Calculated properties

Compound & Symmetry & Case & Functional & Remark & Result & measured \\
\hline
Zr3Pd2In & P4/mmm & - & HISS & doubtful: it relaxed to a cell whose proportions differ from the given one's by over 8% & density of states within about 0.4 eV of the Fermi energy 0.627 states/eV per atom & - \\
magnesium silicide & Fm-3m & selenium replacing silicon, 1 in 16 & PBEsol & doubtful & substitutional energy -1.16 eV & - \\
2H-SiC & P63mc & - & PET-MAD-S 1.6 (machine-learned potential) & - & incompressibility 206 GPa & SiC (zinc-blende (B3, 3C), F-43m): bulk modulus 221 GPa (powder, 300 K, in situ synchrotron XRD) \\
damiaoite (PtIn2) & - & (311) surface plane, 7.7 Å film & N12 & doubtful: it includes the strain energy of another functional's geometry & surface formation energy 1.05 J/m^2 & - \\
CsAlSe2(001) slab & C2/c & 11.1 Å film & WC & - & calculated energy gap 2.53 eV & - \\
Ti2TaAl9(100) slab & C2/m & 20.5 Å film & PET-MAD-S 1.6 (machine-learned potential) & - & surface formation energy 1.65 J/m^2 & - \\
Zr5TiZn4 & P4/mmm & (110) surface, 4.6 Å film & HSE12 & - & workfunction 4.06 eV & - \\
RuZnSn4 & I4/mcm & neutral tin-site vacancy, 24-atom cell & r²SCAN & - & density of states within about 0.4 eV of the Fermi energy 0.277 states/eV per atom & - \\